First-principles data

We ran DFT (r2SCAN) on In2Ni2Ca(100) surface [I4/mmm, No. 139] (film 6.5 angstroms in thickness) and found that its work function is 4.09 eV.
When MnCr5Ta6(001) surface [Immm, No. 71] (film 19.4 angstroms in thickness) is calculated with rMS-RPBEl, the work function is 4.56 eV.
We ran DFT (PBEsol) on Al3PdCo2(110) surface [P4/mmm, No. 123] (film 4.0 angstroms in thickness) and found that its work function is 4.83 eV.
When the (110) surface of CoNi3 [P4/mmm] (5.2 Å film) is calculated with optPBE-vdW, the work function is 5.07 eV.
When Rh3La2Ge(10-10) surface [P6_3/mmc, No. 194] (film 4.9 angstroms in thickness) is calculated with rev-vdW-DF2, the work function is 3.08 eV.
When the (11-20) surface of Fe2Co3Ni2 [R3m] (3.7 Å film) is calculated with r2SCAN+rVV10, the work function is 4.14 eV.
When the (100) surface of Ag2In3Sn2 [C2/m] (8.3 Å film) is calculated with DFT-LDA, the work function is 4.30 eV.
We ran optB88-vdW on SrN(001) surface [C2/m, No. 12] (film 6.6 angstroms in thickness) and found that its work function is 1.92 eV.
We ran hybrid DFT (HSE06) on the (100) surface of SrRuPF [P4/nmm] (10.0 Å film) and found that its work function is 3.48 eV.
We ran HISS on the (11-20) surface of La4Zn3Ga [R-3m] (13.1 Å film) (remark: doubtful: the cell's symmetry or starting geometry may have kept it from a lower structure) and found that its work function is 3.13 eV.
We ran DFT-LDA on a sheet of V3Te2 [I4/mmm] (1 layer) and found that its work function is 4.12 eV.
When the (11-20) surface of Y2C [P-3m1] (8.9 Å film) is calculated with r2SCAN+SOC, the work function is 2.89 eV. Experimentally, Y2C (R-3m) has a work function of 2.9 eV (polycrystal, photoelectron spectroscopy).
We ran hybrid DFT (HSE06) on Zn2AgBa(11-20) surface [R3m, No. 160] (film 6.7 angstroms in thickness) and found that its work function is 2.36 eV.
We ran DFT (PBEsol) on Sn3Pd2(0001) surface [P6_3/mmc, No. 194] (film 19.5 angstroms in thickness) and found that its work function is 4.01 eV.
We ran DFT (r2SCAN) on CuAu2(001) surface [I4/mmm, No. 139] (film 16.5 angstroms in thickness) and found that its work function is 4.93 eV.
We ran TASK on the (110) surface of ZrTi2Mn [P4/mmm] (8.5 Å film) and found that its work function is 3.69 eV.
When the (001) surface of IrNiO4 [P2/c] (7.5 Å film) is calculated with DFT (PBEsol) (remark: doubtful), the work function is 6.03 eV.
When a sheet of NbSiSe [P4/nmm] (1 layer) is calculated with OFR2 (remark: doubtful), the work function is 4.50 eV.
We ran SOGGA on a (11-20)-oriented film of Sn2Zn2LaMg2 (~9 Å thick, indexed on the ordered crystal's axes) and found that its work function is 3.84 eV.
We ran DFT (r2SCAN) on WNb(111) surface [Fd-3m, No. 227] (film 18.5 angstroms in thickness) and found that its work function is 3.61 eV.
When a (110)-oriented film of GaGe2Bi (thickness ≈ 8 Å) is calculated with DFT-LDA, the work function is 4.37 eV.
We ran DFT (PBEsol) on PtZrSi2(001) surface [Cmcm, No. 63] (film 3.9 angstroms in thickness) and found that its work function is 4.69 eV.
When In3Ru(100) surface [Pnma, No. 62] (film 3.6 angstroms in thickness) is calculated with DFT (r2SCAN), the work function is 3.53 eV.
We ran r2SCAN+rVV10 on Al4Ni2RhIr(11-20) surface [R-3m, No. 166] (film 10.4 angstroms in thickness) and found that its work function is 4.99 eV.